{"formula": "α-Ga2O3", "sg": "R-3c", "case": "-2.4% biaxial strain in the (10-10) plane", "xc": "DFT (PBEsol)", "lowest optical phonon at the zone centre (negative if imaginary) [cm⁻¹]": 158.1, "mean electronic relative permittivity": 4.366, "long-wavelength refractive index (mean over directions)": 2.089, "measured": "Ga2O3 (R-3c): refractive index = 2.01 (film, 269 nm, at 633 nm, spectroscopic ellipsometry); unstrained Ga2O3 (α, corundum, R-3c): electronic permittivity = 3.69"}
{"formula": "Pb2SnS2Se", "sg": "No. 139", "xc": "SCAN", "remark": "doubtful: it includes the strain energy of another functional's geometry", "energy of formation [eV/atom]": -0.50}